compound	symmetry	lab value	functional	remark	highest optical phonon frequency at Γ [cm-1]
ordered PbS$_{0.5}$Se$_{0.5}$	R$\bar{3}$m, rhombohedral	-	PET-OMat-S (machine-learned potential)	without LO-TO splitting	182
hexagonal close-packed germanium	-	Ge (P63/mmc): highest zone-centre phonon 299.4 cm⁻¹ (nanostructure, doped, polarised micro-Raman at room temperature)	PBE+rVV10L	without LO-TO splitting	126
AlPb$_{2}$TaO$_{6}$	Fm$\bar{3}$m, cubic	-	SevenNet-0 (machine-learned potential)	without LO-TO splitting	811
FeCoB$_{2}$	I$\bar{4}$m2, tetragonal	-	MACE-MPA-0 (machine-learned potential)	without LO-TO splitting	739